With AM05, we obtain for Sc2AlGaN4 in Cm a volume of 10 Å³ per atom. Calculations on Ge4SSe3 in Pm with rev-vdW-DF2 yield a volume of 23 Å³ per atom. With MACE-MPA-0 (machine-learned potential), we obtain for In2GaAlSb4 in P-42m a volume of 33 Å³ per atom. Calculations on B2 IrAl with vdW-DF-C09 yield a volume of 14 Å³ per atom. Calculations on MgLaScO4 in I4mm with SevenNet-l3i5+D3(BJ) (machine-learned potential) yield a volume of 12 Å³ per atom. Calculations on Cd2AsCl in P3m1 with PW91 yield a volume of 31 Å³ per atom. With PET-OMat-S (machine-learned potential), we obtain for Zr2CSi in Pmmn a volume of 16 Å³ per atom. With DFT-PBEsol, we obtain for Ag3Al5 in Amm2 (+0.75% uniaxial strain along [001]) a volume of 16 Å³ per atom. With MACE-MPA-0 (machine-learned potential), we obtain for SnSe2 in I-42d (remark: doubtful: it relaxed to a cell whose proportions differ from the given one's by over 8%) a volume of 32 Å³ per atom. When SnSe2 (P-3m1) is measured, the volume is 25.64 Å³/atom (diffraction). Calculations on HfWO5 in I4mm with DFT-PBEsol yield a volume of 19 Å³ per atom. With WC, we obtain for Fe3Al in Fm-3m (at 5 GPa) a volume of 11 Å³ per atom. Calculations on Si2GeSn in P3m1 (+2.25% uniaxial strain along [11-20]) with PET-OMAD-S (machine-learned potential) yield a volume of 24 Å³ per atom. Calculations on Ga2TeSe in P-6m2 (at 2 GPa) with PBEsol+D3 yield a volume of 26 Å³ per atom. With PBE+U, we obtain for In4V2O7 in P-3m1 a volume of 19 Å³ per atom. Calculations on Pb8SeTe7 in C2/m (+1.6% uniaxial strain along [010]) with PET-MAD-S 1.6 (machine-learned potential) yield a volume of 35 Å³ per atom. With DFT (r2SCAN), we obtain for SnWO5 in I4mm a volume of 18 Å³ per atom.